Computed values

Q: What does r2SCAN meta-GGA give for orthorhombic CrNb14O15 (Pmmm)?
A: The shear modulus is 152 GPa and the elastic modulus (E) is 380 GPa.

Q: What does r²SCAN+rVV10, from the elastic constants give for TlCu2SiSe4 (I-42m)?
A: The compressional wave speed in the polycrystal is 3.29 km/s, the transverse elastic wave velocity vt of the polycrystalline material is 1.48 km/s and the elastic Debye temperature is 174 K.

Task: estimate the r2SCAN meta-GGA result for monoclinic GeAs (C2/m).
Answer: ΔHf -0.06 eV atom⁻¹

In experiments on GeSe2 (P21/c), the band gap is 2.5 eV (crystalline). In experiments on GeSe2 (amorphous), the optical gap is 2.18 eV (298 K, Tauc gap).
Q: What does HSE06 hybrid DFT give for trigonal GeSe2 (P-3m1)?
A: The theoretical smallest direct band-gap energy Eg,dir is 1.08 eV and the theoretical fundamental gap including spin–orbit effects is 0.33 eV.

Task: estimate the r2SCAN meta-GGA result for cubic NiGaSn (F-43m).
Answer: total magnetic moment per atom 0.00 μB/atom

Q: What does HSE06 hybrid DFT give for orthorhombic Sr3TaF11 (Cmce)?
A: The theoretical smallest direct band-gap energy Eg,dir is 7.05 eV.

Q: What does r2SCAN meta-GGA give for triclinic CuPt14TcO16 (P-1)?
A: The theoretical density is 12.75 g/cm3, the energy relative to the most stable decomposition products is 158 meV atom⁻¹ and the cohesive energy per atom is 4.66 eV atom⁻¹.

Q: What does r²SCANh give for triclinic Li11ScZr4Nb4Te8O48 (P1)?
A: The theoretical bandgap energy is 2.50 eV.

Q: What does r2SCAN meta-GGA give for KSc4O6 (P21/m)?
A: The mean atomic volume is 14.1 Å³/atom.

Q: What does HSE06 hybrid DFT give for hexagonal CaYCuAs2 (P6_3mc)?
A: The theoretical bandgap energy is 0.28 eV.

Q: What does r2SCAN meta-GGA give for cubic MoNi6Si (Fm-3m)?
A: The ΔHf is -0.11 eV atom⁻¹.

Q: What does r2SCAN meta-GGA give for a (001)-oriented monoclinic Pt5Si4 surface (P2_1/m)?
A: The specific surface energy is 1.45 J m-2.

Task: estimate the DFT (PBEsol) result for hexagonal W2Co3Ge (P6_3/mmc).
Answer: mean atomic volume 12.1 Å³/atom

Experimentally, CoPt (P4/mmm) has a volume of 13.34 Å³/atom (diffraction).
Task: estimate the r2SCAN meta-GGA result for CoPt (P63/mmc).
Answer: mean atomic volume 13.4 Å³/atom

Q: What does r2SCAN meta-GGA give for monoclinic AlRuO4 (P2_1/c)?
A: The shear modulus is 116 GPa and the elastic modulus (E) is 300 GPa.

Q: What does r2SCAN meta-GGA give for triclinic NaMnW2O8 (P-1)?
A: The bulk modulus B0 is 93 GPa.

Q: What does r2SCAN meta-GGA give for GdAl35N36 (P3m1)?
A: The shear modulus is 123 GPa and the elastic modulus (E) is 308 GPa.

Q: What does r2SCAN meta-GGA give for cubic CrBe31C16 (I-43m)?
A: The mean atomic volume is 7.0 Å³/atom.

Task: estimate the r²SCAN+rVV10 result for a (100)-oriented monoclinic Ta5S8 surface (C2/m).
Answer: specific surface energy 0.22 J m-2

Task: estimate the r²SCAN+D4 result for rhombohedral Bi3SbTe6 (R-3m).
Answer: theoretical density 7.21 g/cm3 and energy relative to the most stable decomposition products -2 meV atom⁻¹

Task: estimate the r2SCAN meta-GGA result for trigonal KSc6Zr2N9 (P-3m1).
Answer: mean atomic volume 12.3 Å³/atom

Task: estimate the r2SCAN meta-GGA result for triclinic Sc4Ti4TeO16 (P-1).
Answer: total magnetic moment per atom 0.00 μB/atom

Q: What does r2SCAN meta-GGA give for hexagonal MgCu (P6_3/mmc)?
A: The shear modulus is 32 GPa and the elastic modulus (E) is 85 GPa.

Q: What does RPBE give for a (111)-oriented orthorhombic Ta2ReB2 surface (Pmmn)?
A: The ΔE_N (RPBE) is -1.63 eV.